DFT results

Crystal, Space group, Case, Theory, Remark, Result, experimental value
ZnPo, F-43m, -, PET-MAD-S 1.6 (machine-learned potential), -, atomic volume 32 A^3/atom, volume 31.39 Å³/atom (diffraction)
CuNbO3, "C2/m, monoclinic", [001] axis strained uniaxially by +0.5%, r2SCAN meta-GGA, -, atomic volume 14 A^3/atom, unstrained CuNbO3 (C2/m): volume 13.54 Å³/atom (diffraction)
Nb4Mo3Ru2, "P-3m1, trigonal", -, vdW-DF-cx, -, average DOS within approximately ±0.2 eV of the Fermi level 0.663 states/eV per atom, -
InCrGaF6, "C2, monoclinic", -, GGA-PBEsol, doubtful, hole effective mass (harmonic mean over directions) 8.094 mₑ, -
Fe3Ir, "P4/mmm, tetragonal", -, BEEF-vdW, -, elastic stiffness coefficient c12 90.09 GPa; elastic stiffness coefficient c13 156.2 GPa; elastic stiffness coefficient c33 277.1 GPa; elastic stiffness coefficient c44 128.9 GPa; largest local magnetic moment (spin contribution) 2.803 μB; isotropic Poisson ratio (VRH) 0.296, -
Sb4Se3, "R-3m, rhombohedral", -1.5% equibiaxial strain in (0001), HSE06+D3(BJ), -, atomic volume 26 A^3/atom, -
Sc4AsTe4, C2/m, -, r2SCAN meta-GGA, -, Debye temperature derived from elastic moduli 292.2 K, -
CuMoO4, P4/nbm, -, GGA-PBEsol, -, atomic volume 10 A^3/atom, CuMoO4 (P-1): volume 11.13 Å³/atom (diffraction)